C2H10N2O5 (P21212), at a pressure of 4 GPa; PET-MAD-S 1.6+D3(BJ) (machine-learned potential); average volume per atom 7.0 A^3/atom; vs expt.: C2H10N2O5 (P21212) at ambient pressure: volume = 8.30 Å³/atom (diffraction)
Zr3Ni2Cu (P4/mmm); GGA-PBEsol; electronic DOS in a window of about ±0.2 eV centered on the Fermi energy 1.191 states/eV per atom